Calculated properties

Experiment gives In0.5Ga0.5N (alloy, wurtzite, P63mc) a band gap of 1.75 eV (film, 295 K, optical absorption). At the HSE06@PBE level, InGaN₂ (#26) (-1.5% strain applied along the [001] axis) shows a theoretical lowest direct bandgap of 1.484 eV.
As measured, CdTe (F-43m) has a volume of 34.01 Å³/atom (diffraction). At the r2SCAN+rVV10 level, wurtzite cadmium telluride shows an average volume per atom of 35 A^3/atom.
According to DFT (PBEsol), VMoN₂ (#164) (under biaxial strain of -1.2% in the (0001) plane) has an average volume per atom of 9 A^3/atom.
According to SevenNet-0+D3(BJ) (machine-learned potential), Sb4OSe4Te (Cm) has an average volume per atom of 27 A^3/atom.
At the DFT (r2SCAN) level, Ni₆GeSi₅ (#25) (remark: doubtful: it includes the strain energy of another functional's geometry) shows an E_f of -0.4 eV atom⁻¹.
According to MACE-MPA-0+D3(BJ) (machine-learned potential), Sc₂LuAlO₆ (#187) has a wavenumber of the lowest-lying optical phonon at the Brillouin zone centre (negative if imaginary) of -120.6 cm⁻¹.
According to DFT (PBE), Cd₂SSe (#115) (+2% strain applied along the [100] axis) has an E(ε) − E(0) of 1.403 meV/atom and a uniaxial stress (tension positive) of 0.889 GPa.
At the DFT (r2SCAN) level, PtPd₂IrSi₄ (#6) (remark: doubtful: the k-mesh, or the interpolation on it, may be too coarse) shows a mean density of states in a window of roughly ±0.2 eV centred on EF of 0.235 states/eV per atom.